Computed values

Task: estimate the SevenNet-0 (machine-learned potential) result for Fe3Co7 (space group Amm2).
Answer: volume 11.0 Å³ per atom

Task: estimate the DFT-PBE result for CoNi2Si6 (space group I4/mmm) (-1% biaxial strain in the (110) plane).
Answer: volume 13.0 Å³ per atom

Q: What does PET-OMat-S (machine-learned potential) give for Sn2Ge5Si (space group P3m1) (+1.5% uniaxial strain along [0001])?
A: The volume is 26.8 Å³ per atom.

Task: estimate the DFT-PBE result for Ba3SrNb2O9 (space group P-3m1).
Answer: volume 16.1 Å³ per atom
In experiments on Ba3SrNb2O9 (P63/mmc), the volume is 16.33 Å³/atom (diffraction).